DFT results

1. tetragonal strontium magnesium tungstate (Sr2MgWO6) (I4/m, tetragonal), (100) surface, 5.6 Å thin film: r2SCAN meta-GGA ionisation energy 5.00 eV
2. 1T-hafnium disulphide (P-3m1, trigonal), sheet, 2L: optB86b-vdW ionisation energy 6.45 eV
3. trigonal NiMgKO6I(11-20) surface (P312, trigonal), 5.2 Å thin film: DFT (PBEsol) ionisation energy 5.91 eV
4. MoWS4 (Cm), sheet, 2 layers: PBE+D3(BJ) (remark: doubtful) ionisation energy 5.27 eV
5. SiGe (C2/c), (010) surface, 11.8 Å film, hydrogen-capped: DFT (PBEsol) ionisation energy 4.44 eV
6. tetragonal gold monoiodide (AuI) (P42/ncm, tetragonal), sheet, 3L: PBE+D3(BJ) ionisation energy 4.83 eV
7. α′-gallium sesquisulfide(010) surface (Cc, monoclinic), 12.8 Å thin film: HSE06@PBE ionisation energy 6.61 eV
8. WSSe (P-3m1), sheet, 2 layers: PBE0@PBE ionisation energy 6.21 eV
9. orthorhombic antimony triselenide (Sb2Se3) (Pnma, orthorhombic), sheet, 2L: rSCAN ionisation energy 5.18 eV; vs lab value: Sb2Se3 (orthorhombic, Pbnm setting, Pnma): ionisation energy 5.13 eV ((100) face, XPS valence band edge and secondary electron cut-off)
10. PdPtSe2Te2, sheet: r2SCAN meta-GGA (remark: doubtful) ionisation energy 5.23 eV
11. orthorhombic tin(II) sulfide (SnS) (Pnma, orthorhombic), (010) surface, 8.1 Å thin film: HSE06 hybrid DFT ionisation energy 5.50 eV; vs lab value: SnS (Pnma): ionisation energy 4.71 eV (single crystal, 300 K, XPS)
12. trigonal SnPb2S2Se(11-20) surface (P3m1, trigonal), 4.3 Å thin film: WC ionisation energy 4.55 eV
13. trigonal lutetium trifluoride (LuF3) (P-3m1, trigonal), (11-20) surface, 3.9 Å thin film: DFT (PBEsol) ionisation energy 9.73 eV
14. monoclinic KSbO2(001) surface (C2/c, monoclinic), 9.2 Å thin film: LAK ionisation energy 4.61 eV
15. trigonal Al2PAs(11-20) surface (P3m1, trigonal), 11.9 Å thin film: HSEsol ionisation energy 5.98 eV
16. orthorhombic AlIn2As2Sb(100) surface (Imm2, orthorhombic), 6.4 Å thin film: WC ionisation energy 4.83 eV